Simulation summary

Crystal & Symmetry & Case & Theory & Remark & Result & experiment \\
\hline
Hf$_2$LaNaO$_6$ & P4/mmm, No. 123 & - & MACE-MPA-0 (machine-learned potential) & - & min. optical phonon freq. at Γ (imag. as negative) -71.84 cm^-1 & - \\
BaO$_3$Y & Imma, no. 74 & - & AM05 & - & min. optical phonon freq. at Γ (imag. as negative) 55.64 cm^-1 & - \\
rhombohedral antimony(III) selenide & - & - & LDA & without LO-TO splitting & highest optical phonon frequency at Γ 207 cm^-1 & Sb2Se3 (orthorhombic Pbnm, Pnma): highest zone-centre phonon = 213.3 cm⁻¹ (single crystal, Raman spectroscopy) \\
NbTiCN & P4/mmm, No. 123 & - & rev-vdW-DF2 & - & mean atomic volume 10.5 A^3/atom & - \\
NbZrO$_4$ & P2$_1$, No. 4 & - & LDA & doubtful & electronic DOS in a window of about ±0.4 eV centered on the Fermi energy 0.396 states/eV per atom & - \\
Ti$_3$TaGe$_4$Si$_4$ & C2, No. 5 & - & SCAN & doubtful: it includes the strain energy of another functional's geometry & enthalpy of formation -0.46 eV atom⁻¹ & - \\
MoHfCN & R3m & - & MS2 & doubtful: it includes the strain energy of another functional's geometry & enthalpy of formation -0.77 eV atom⁻¹ & - \\
NiCs$_2$O$_2$ & I4/mmm, No. 139 & under biaxial strain of -2.4% in the (001) plane & GGA-PBEsol & - & magnetization M 0.40 μB per atom & - \\